Calculated properties

- B2 ScRu in Pm-3m, +3% biaxial strain in the (111) plane: PBEsol lattice constant a 3.202 Å, density 7.400 g/cm³, mean distance to the nearest neighbour 2.663 Å, shortest distance from Sc to its first shell of neighbours 2.663 Å, longest distance from Sc to its first shell of neighbours 2.809 Å, strain normal to the (111) plane -2.950 % [experimental value: unstrained ScRu (B2, Pm-3m): density = 7.4 g/cm³; unstrained ScRu (Pm-3m): a = 3.203 Å (diffraction)]
- In in I-43d: r2SCAN lattice constant a 6.828 Å, density 7.187 g/cm³, mean distance to the nearest neighbour 3.194 Å [experimental value: In (phase not stated): density = 7.28 g/cm³ (4.2 K)]